First-principles data

When C15 TaV2 (No. 227) is calculated with vdW-DF-cx, the bulk modulus K is 210 GPa. Measurements on it find a bulk modulus of 194 GPa (resonant ultrasound spectroscopy).